According to rVV10, chlorogermane (Cmc2_1, orthorhombic) (+2% biaxial strain in (001), no Poisson relaxation) has a strain energy Es of 0.818 meV/atom and an average in-plane normal stress (+ tensile, − compressive) of 0.394 GPa.
As measured, Ba2ZnS3 (Pnma) has a band gap of 3.18 eV (powder, optical absorption spectrum). According to HISS, Ba2ZnS3 (Pnma, orthorhombic) has a computed minimum direct band gap of 3.299 eV.
At the PET-MAD-S 1.6 (machine-learned potential) level, VAgZn6 (P4/mmm) (remark: doubtful: it relaxed to a cell whose proportions differ from the given one's by over 8%) shows a wavenumber of the lowest-lying optical phonon at the Brillouin zone centre (negative if imaginary) of 84.55 cm-1.
At the BLYP level, Ca3AsBrCl2 (P4/mmm, tetragonal) (keeping the Ca3PBrCl2 lattice) shows a Hill shear modulus of 24.36 GPa, a polycrystalline Young's modulus (Hill) of 60.41 GPa, an elastic tensor component C11 of 83.33 GPa, an elastic tensor component C12 of 14.33 GPa and an elastic tensor component C13 of 15.20 GPa.
As measured, Ba2BiTaO6 (R-3) has a band gap of 3.2 eV (film, 40 nm, optical absorption). At the B3LYP level, monoclinic Ba2BiTaO6 shows a computed minimum direct band gap of 4.024 eV.
At the PBEsol+SOC level, In3Ga3AsSb5 (Pmm2) shows a near-Fermi-level density of states (DOS, window half-width ≈ 0.4 eV) of 0.406 states/eV per atom.
According to PET-MAD-S 1.6 (machine-learned potential), Ga5AlP2As4 (Pmm2, orthorhombic) has a Hill shear modulus of 42.79 GPa, a polycrystalline Young's modulus (Hill) of 106.2 GPa, an isotropic Poisson ratio (VRH) of 0.241, an empirically estimated Vickers hardness of 6.462 GPa, a speed of sound (longitudinal, polycrystalline) of 5.194 km/s and a transverse sound velocity vt of the polycrystalline aggregate of 3.034 km/s.
According to r²SCAN+D3(BJ), TaW3SSe7 (P3m1, trigonal) (uniaxial [11-20] strain of -1%) has a lattice parameter along the a axis of 3.318 Å, a lattice parameter c of 25.88 Å, a mass density of 8.920 g/cc, a mean nearest-neighbour distance of 2.520 Å, a smallest first-neighbour distance of tantalum of 2.559 Å and a longest center-to-vertex distance in the Ta coordination polyhedron of 2.568 Å.